Calculated properties

compound  space group  case  theory  result  expt.
BaCaSn2O6  Amm2  keeping the BaCaTi2O6 lattice  PBEsol  hole effective mass m_h* harmonically averaged over directions 1.132 mₑ  -
LiBiO3 (lithium bismuthate)  R3c  at 12 GPa  PBE0@PBE  theoretical smallest valence-to-conduction band gap at the same k-point 2.985 eV  LiBiO3 (Pccn) at ambient pressure: optical gap = 1.8 eV (diffuse reflectance)
fcc metallic rhodium  -  -  PBE  volume 14.1 A^3/atom  volume = 13.75 Å³/atom (diffraction)
MgPdTe4  P2_1/c  -  PBE  volume 28.5 A^3/atom  -
C54-titanium disilicide  -  -  LDA  DOS near E_F (about ±0.2 eV) 0.368 states/eV per atom  -
Zn5S3SeTe  Imm2  -1.5% equibiaxial strain in (001)  WC  electron effective mass m* 0.14 mₑ  -
MgTi2O4  Fd-3m  at 5 GPa  PBEsol  volume 10.4 A^3/atom  -
Cu2NiTi3S8  R-3m  -  CHGNet 0.3.0 (machine-learned potential)  volume 17.5 A^3/atom  -